Computed values

1. Y4AlSb5 [I4/m]: MACE-MPA-0 (machine-learned potential) Hill-averaged shear modulus GH 25.27 GPa, E_VRH 64.65 GPa, elastic stiffness constant C11 95.59 GPa, elastic stiffness constant C12 31.07 GPa, elastic stiffness constant C13 15.74 GPa, elastic stiffness constant C33 123.3 GPa
2. LaHI2 [R3m]: MACE-MPA-0+D3(BJ) (machine-learned potential) frequency of the lowest Γ-point optical mode (negative values denote imaginary frequencies) 70.66 cm^-1
3. CdHg3MgSe5 [Imm2], at a pressure of 4.5 GPa: DFT-r2SCAN lattice parameter a 4.259 angstrom, b-axis length 4.259 angstrom, lattice constant c 29.44 angstrom, mass density 7.050 g/cm³, average nearest-neighbor distance 2.575 angstrom, d_min(Cd–first shell) 2.593 angstrom
4. Ni3AuC [Pm-3m]: DFT-HSE06 N(E) within ~0.2 eV of EF 0.226 states/eV per atom, spin polarization near the Fermi level 30.71 %, largest atomic spin magnetic moment 0.325 Bohr magnetons
5. Hf3TiRh4Si4 [P-1]: DFT-HSE06 calculated electronic band gap 0.00 eV
6. YIn2BiTe4 [P2/m]: DFT-r2SCAN formation energy from the elements -0.72 eV per atom
7. ordered W0.5Mo0.5Pt [Cmmm]: rSCAN calculated electronic band gap 0.00 eV
8. CaMn2O5 [Pmmn], +3% uniaxial strain along [001]: rMGGAC magnetization M 0.00 Bohr magnetons per atom
9. FePt3 [Cmcm], at the lattice parameters of FeIr3: DFT-PBEsol calculated electronic band gap 0.00 eV
10. CO2 [Cmce], at a pressure of 0.5 GPa: r2SCAN+D3(BJ) Hill-averaged shear modulus GH 6.13 GPa, E_VRH 15.92 GPa, ν (Hill average) 0.298 [observed: CO2 (Pa-3) at ambient pressure: Poisson's ratio 0.26 (80 K); CO2 (solid, Pa-3) at ambient pressure: Young's modulus 13.12 GPa (80 K)]
11. Li2Al [Cmcm], at the lattice parameters of Ti2Al: MS-PBEl calculated electronic band gap 0.00 eV
12. CeCu2Pb2 [I4/mmm]: DFT-PBEsol (remark: doubtful) N(E) within ~0.2 eV of EF 2.867 states/eV per atom